Computed values

Crystal	Symmetry	Case	Theory	Volume [Å³ per atom]	measured
zinc-blende GeC	F-43m, no. 216	biaxial ε_∥ = +1%, (001) plane	r2SCAN	12.1	-
HfTiCu2Ge2	Cmcm, no. 63	-	PBE	15.7	-
Li2PbGeS4	I-4, no. 82	-	PBE+D3	23.9	-
4H-SiC	-	biaxial ε_∥ = -0.5%, (10-10) plane	PET-MAD-S 1.6+D3(BJ) (machine-learned potential)	10.2	unstrained SiC (R3m): volume = 10.33 Å³/atom (diffraction)